First-principles data

Calculations on Cu₂ZnO₄ in I4₁/a, tetragonal (+2.4% biaxial strain in the (001) plane, other dimensions held) with DFT (PBEsol) yield a total energy per atom referenced to zero strain of 10.29 meV/atom and a direction-averaged in-plane stress σip (positive for tension) of 7.191 GPa.

With PBEsol+DMFT, we obtain for FeRhCo₂ in P4/mmm, tetragonal a calculated bandgap of 0.00 eV.

With DD-RSH-CAM, we obtain for HgBrI in Cmc21 (at 4 GPa) a calculated minimum direct band gap of 2.392 eV and a median optical excitation energy of 6.325 eV. Measurements on HgBrI (alloy, Cmc21) at ambient pressure find a band gap of 2.7 eV (approximate absorption edge from UV-vis diffuse reflectance).

With HSE06 hybrid DFT, we obtain for BeAs2 in C2/c (-1.6% biaxial strain in the (001) plane) (remark: doubtful) an electron effective mass m* of 0.37 m_0.